Ba3SnTi2O9 in #164; SevenNet-0 (machine-learned potential); C44 90.06 GPa; Poisson's ratio (Voigt–Reuss–Hill average) 0.248; polycrystalline P-wave velocity 6.688 km s⁻¹; polycrystalline shear wave velocity 3.873 km s⁻¹; elastic-constant Debye temperature TD 535.8 K
NbVMo in P3m1; SevenNet-l3i5 (machine-learned potential); C44 32.89 GPa; Poisson's ratio (Voigt–Reuss–Hill average) 0.427; polycrystalline P-wave velocity 5.438 km s⁻¹; polycrystalline shear wave velocity 1.937 km s⁻¹; elastic-constant Debye temperature TD 261.7 K [experiment: NbVMo (alloy, Im-3m): Poisson's ratio = 0.375 (Hill average of constants from in-situ neutron diffraction)]
Ga5N4P in #160; PET-MAD-S 1.6 (machine-learned potential); C44 74.00 GPa; Poisson's ratio (Voigt–Reuss–Hill average) 0.278; Vickers hardness HV from an empirical formula 12.06 GPa; polycrystalline P-wave velocity 6.790 km s⁻¹; polycrystalline shear wave velocity 3.766 km s⁻¹; elastic-constant Debye temperature TD 533.3 K
Li2CaTiO4 in #121; rigid-ion Morse (force field); C44 31.04 GPa; Poisson's ratio (Voigt–Reuss–Hill average) 0.371; polycrystalline P-wave velocity 6.482 km s⁻¹; polycrystalline shear wave velocity 2.935 km s⁻¹; elastic-constant Debye temperature TD 437.9 K
SrCaCu2 in Fm-3m; HSE06; C44 13.09 GPa; Poisson's ratio (Voigt–Reuss–Hill average) 0.285; polycrystalline P-wave velocity 3.468 km s⁻¹; polycrystalline shear wave velocity 1.903 km s⁻¹; elastic-constant Debye temperature TD 213.4 K
Pb2Si in #119; PET-OMat-S (machine-learned potential); C44 10.80 GPa; Poisson's ratio (Voigt–Reuss–Hill average) 0.366; polycrystalline P-wave velocity 2.666 km s⁻¹; polycrystalline shear wave velocity 1.226 km s⁻¹; elastic-constant Debye temperature TD 125.8 K
TaMoSi2As2 in #99; PET-OMAD-S (machine-learned potential); C44 93.60 GPa; Poisson's ratio (Voigt–Reuss–Hill average) 0.275; polycrystalline P-wave velocity 5.639 km s⁻¹; polycrystalline shear wave velocity 3.141 km s⁻¹; elastic-constant Debye temperature TD 418.2 K
NaCaBi in F-43m; LDA; C44 14.38 GPa; Poisson's ratio (Voigt–Reuss–Hill average) 0.280; polycrystalline P-wave velocity 3.261 km s⁻¹; polycrystalline shear wave velocity 1.802 km s⁻¹; elastic-constant Debye temperature TD 187.2 K
RhScAl2S6 in #148; PET-OMat-S (machine-learned potential); C44 49.87 GPa; highest zone-center phonon frequency of the computed cell 370.9 cm-1; RhAl3S6–RhSc3S6 mixing energy (R-3 endmembers as reference) 27.24 meV/atom; Poisson's ratio (Voigt–Reuss–Hill average) 0.249; polycrystalline P-wave velocity 6.359 km s⁻¹; polycrystalline shear wave velocity 3.675 km s⁻¹
SrAl2TiO6 in #148; PET-OMat-S (machine-learned potential); C44 28.78 GPa; Poisson's ratio (Voigt–Reuss–Hill average) 0.280; polycrystalline P-wave velocity 7.264 km s⁻¹; polycrystalline shear wave velocity 4.014 km s⁻¹; elastic-constant Debye temperature TD 567.6 K
CdMg7S5Se3 in P3m1; PET-OMat-S (machine-learned potential); C44 14.49 GPa; Poisson's ratio (Voigt–Reuss–Hill average) 0.350; polycrystalline P-wave velocity 5.053 km s⁻¹; polycrystalline shear wave velocity 2.430 km s⁻¹; elastic-constant Debye temperature TD 278.6 K
Zr3RhNi2 in #123; SevenNet-l3i5 (machine-learned potential); C44 27.35 GPa; Poisson's ratio (Voigt–Reuss–Hill average) 0.428; polycrystalline P-wave velocity 4.955 km s⁻¹; polycrystalline shear wave velocity 1.758 km s⁻¹; elastic-constant Debye temperature TD 230.5 K
CsCuC2 in #123; PET-OMat-S (machine-learned potential); C44 0.57 GPa; Poisson's ratio (Voigt–Reuss–Hill average) 0.331
NaLaSn2O6 in #146; SevenNet-l3i5 (machine-learned potential) (remark: doubtful: the cell is unstable against strain in DFT); C44 44.31 GPa; Poisson's ratio (Voigt–Reuss–Hill average) 0.308; polycrystalline P-wave velocity 5.637 km s⁻¹; polycrystalline shear wave velocity 2.969 km s⁻¹; elastic-constant Debye temperature TD 417.0 K
ordered In0.25Al0.75Sb0.75As0.25 in #160; GGA-PBEsol; C44 24.31 GPa; Poisson's ratio (Voigt–Reuss–Hill average) 0.286; Vickers hardness HV from an empirical formula 4.013 GPa; polycrystalline P-wave velocity 4.398 km s⁻¹; polycrystalline shear wave velocity 2.409 km s⁻¹; elastic-constant Debye temperature TD 260.8 K
Rb2MoCl4Br2 in I4/mmm; PET-OMat-S (machine-learned potential); C44 5.47 GPa; Poisson's ratio (Voigt–Reuss–Hill average) 0.308; polycrystalline P-wave velocity 2.179 km s⁻¹; polycrystalline shear wave velocity 1.148 km s⁻¹; elastic-constant Debye temperature TD 120.4 K
CsN3 (cesium azide) in #166; PET-MAD-S 1.6 (machine-learned potential); C44 0.85 GPa; Poisson's ratio (Voigt–Reuss–Hill average) 0.412
ordered SnP0.5As0.5 in #160; GGA-PBEsol; C44 -3.83 GPa
NaGeP in #160; SevenNet-l3i5+D3(BJ) (machine-learned potential); C44 18.84 GPa; Poisson's ratio (Voigt–Reuss–Hill average) 0.281; polycrystalline P-wave velocity 4.856 km s⁻¹; polycrystalline shear wave velocity 2.682 km s⁻¹; elastic-constant Debye temperature TD 324.1 K
ordered HgSn0.5Ge0.5Sb2 in #82; SevenNet-0 (machine-learned potential); C44 9.10 GPa; Poisson's ratio (Voigt–Reuss–Hill average) 0.408; polycrystalline P-wave velocity 2.668 km s⁻¹; polycrystalline shear wave velocity 1.054 km s⁻¹; elastic-constant Debye temperature TD 108.8 K
KAg2Sb in #225; GGA-PBEsol; C44 13.40 GPa; Poisson's ratio (Voigt–Reuss–Hill average) 0.393; polycrystalline P-wave velocity 3.043 km s⁻¹; polycrystalline shear wave velocity 1.280 km s⁻¹; elastic-constant Debye temperature TD 152.7 K
YHfZn4 in #123; PET-OMAD-S (machine-learned potential); C44 59.19 GPa; Poisson's ratio (Voigt–Reuss–Hill average) 0.300; polycrystalline P-wave velocity 4.036 km s⁻¹; polycrystalline shear wave velocity 2.158 km s⁻¹; elastic-constant Debye temperature TD 277.5 K
ScTiRh in #189; PET-OMAD-S (machine-learned potential); C44 38.30 GPa; Poisson's ratio (Voigt–Reuss–Hill average) 0.385; polycrystalline P-wave velocity 5.054 km s⁻¹; polycrystalline shear wave velocity 2.182 km s⁻¹; elastic-constant Debye temperature TD 282.8 K
GaIn3N3As in #156; HSE06; C44 25.06 GPa; Poisson's ratio (Voigt–Reuss–Hill average) 0.343; polycrystalline P-wave velocity 5.012 km s⁻¹; polycrystalline shear wave velocity 2.452 km s⁻¹; elastic-constant Debye temperature TD 318.9 K